| Crystal | Symmetry | Method | Remark | Formation energy from the elements [eV/atom] | lab value |
|---|---|---|---|---|---|
| Sr<sub>3</sub>LaSi<sub>8</sub> | C222 | DFT (PBEsol) | doubtful: it includes the strain energy of another functional's geometry | -0.56 | - |
| Mn<sub>8</sub>Ru<sub>4</sub>SiGe<sub>3</sub> | P-43m | vdW-DF | doubtful: it includes the strain energy of another functional's geometry | -0.08 | - |
| Cu<sub>2</sub>NiSn | Cmcm | RPBE | doubtful: it includes the strain energy of another functional's geometry | -0.04 | Cu2NiSn (alloy, Fm-3m): formation enthalpy -56.39 kJ/mol (298 K, tin solution drop calorimetry) |
| Ge2ZrTiO8 | I-4 | SevenNet-0+D3(BJ) (machine-learned potential) | - | -2.46 | - |
| thortveitite-type indium digermanate | C2/m | SevenNet-l3i5+D3(BJ) (machine-learned potential) | - | -1.69 | - |
| TiW<sub>2</sub> | Cmmm | DFT (PBE) | - | -0.04 | - |
| TaS<sub>4</sub> | P4/mcc | WC | - | -0.66 | - |
| RuSe2 | Pa-3 | DFT (PBEsol) | - | -0.49 | formation enthalpy -160 kJ/mol (at 298 K, from decomposition pressures) |